DFT results

formula, symmetry, case, functional, remark, result, expt.
tetragonal lithium niobate (LiNbO3), "P4/mbm, No. 127", -, DFT-PBEsol, -, GH 99.69 GPa; Young's modulus (Voigt–Reuss–Hill average) 245.6 GPa; energy relative to the R3c phase 100.5 meV per atom; Poisson's ratio (Hill) 0.232; isotropic aggregate VP 8.078 km s⁻¹, "LiNbO3 (R3c): shear modulus 68 GPa, Young's modulus 170 GPa, Poisson's ratio 0.25, longitudinal speed of sound 6570 m/s"
Mo1 S4 W1, -, "atomically thin sheet, biaxial strain ε∥ = +0.5%", DFT-PBE, -, IP 5.82 eV, -
cubic Al1 Cu2 Ni1, "Fm-3m, No. 225", -, optB88-vdW, -, formation energy from the elements -0.22 eV per atom, -
monoclinic Hf1 Pt1 S2 Te2, "Pm, No. 6", +1% biaxial strain parallel to (001), rev-vdW-DF2, -, lattice constant a 6.251 angstrom; lattice parameter b 3.798 angstrom; c lattice constant 6.126 angstrom; volumetric mass density 7.912 g/cm^3; ⟨dNN⟩ 2.556 angstrom; shortest S–X distance (X in the first shell) 2.485 angstrom, -
monoclinic Ge1 O6 Si2, "C2, No. 5", +2.4% axial strain in the [100] direction, DFT-PBE, -, longest Si bond length in the first coordination shell 1.637 angstrom; average transverse strain -0.444 %, -
CrF2, P21/c, -, DFT (r2SCAN), -, lattice constant a 3.547 angstrom; lattice parameter b 4.677 angstrom; c lattice constant 5.532 angstrom; volumetric mass density 3.845 g/cm^3; ⟨dNN⟩ 1.982 angstrom; angle β between the conventional lattice vectors a and c 122.1 degrees, "a = 3.505 Å (diffraction cell quoted from ICSD 31827, on the paper's own axes), density 3.79 g/cm³ (298 K)"
cubic lithium indium telluride (LiInTe2), "Fd-3m, No. 227", -, DFT-PBEsol, -, compression modulus 36 GPa, -
orthorhombic cesium copper trichloride (CsCuCl3), "C222_1, No. 20", -1% biaxial strain parallel to (001), SevenNet-0 (machine-learned potential), -, cell volume per atom 28.5 Å³ per atom, unstrained CsCuCl3 (P6122): volume 26.94 Å³/atom (diffraction)
trigonal Ba1 C1 O1 Ti1, "P3m1, No. 156", -, DFT (LDA), doubtful, reciprocal of the direction-averaged inverse hole effective mass 1.817 m_e, -
rhombohedral Al1 Ga1 Mg3 O6, "R3m, No. 160", +1% axial strain in the [0001] direction, DFT (r2SCAN), -, lattice constant a 3.171 angstrom; c lattice constant 41.11 angstrom; volumetric mass density 3.697 g/cm^3; ⟨dNN⟩ 1.938 angstrom; shortest Al–X distance (X in the first shell) 2.046 angstrom; longest Al bond length in the first coordination shell 2.047 angstrom, -
orthorhombic Hf1 Si4 Ta1 Ti2, "Pmmm, No. 47", -, DFT-PBE, -, cell volume per atom 15.8 Å³ per atom, -
rhombohedral Al1 In1 O3, "R32, No. 155", -, DFT-PBE, doubtful, reciprocal of the direction-averaged inverse hole effective mass 1.818 m_e, -
monoclinic Cd1 Cu3 Ge4 O8, "Pm, No. 6", -, DFT-PBE, -, average first-shell bond length around the Cu site 2.169 angstrom, -
tetragonal As2 Pd2 Sr1, "I4/mmm, No. 139", under 4 GPa pressure, DFT-PBE, -, cell volume per atom 19.6 Å³ per atom, -
MoSSe, -, "sheet, +0.5% biaxial strain in its plane", DFT-PBE, -, lowest zone-center optical phonon frequency (negative if imaginary) 199.2 1/cm, -
tetragonal Bi2 Te1, "P4/nmm, No. 129", under 2 GPa pressure, PBE+D3(BJ), -, N(E) within ~0.2 eV of EF 0.571 states/eV per atom, -
PtCo2Ni, P3m1, -1.6% uniaxial strain along [1-100], DFT-PBEsol, -, theoretical band gap 0.00 eV, -
cubic lithium tungstate (Li2WO4), "Fd-3m, No. 227", -, LDA+U, -, theoretical minimum direct energy gap 4.630 eV, -
Bi1 Sb1 Te3, -, atomically thin sheet, DFT-PBE, -, theoretical minimum direct energy gap 1.056 eV, -
hexagonal Mo1 S2 Se2 W1, "P-6m2, No. 187", -0.5% biaxial strain parallel to (0001), PBE+D3(BJ), doubtful, "orientationally averaged electronic relative permittivity εr,∞ 13.04", -
AuCuSn8, C222, -1.6% uniaxial strain along [010], vdW-DF-cx, -, E(ε) − E(0) 1.006 meV per atom; uniaxial stress σ (positive in tension) -0.818 GPa, -
tetragonal Ba2 Nb1 O6 Sn1, "P4/mmm, No. 123", -, MACE-MPA-0 (machine-learned potential), -, GH 69.27 GPa; Young's modulus (Voigt–Reuss–Hill average) 151.8 GPa; c11 144.8 GPa; c12 2.73 GPa; c13 21.52 GPa; c33 190.9 GPa, -
BaCr2Bi2O, P4/mmm, -, HSEsol, -, theoretical band gap 0.00 eV, -
monoclinic Al1 N3 Sc2, "C2/m, No. 12", -, TPSS, doubtful: it includes the strain energy of another functional's geometry, total energy minus that of the C2/m configuration in which 50% of pairs are unlike -49.25 meV per atom, -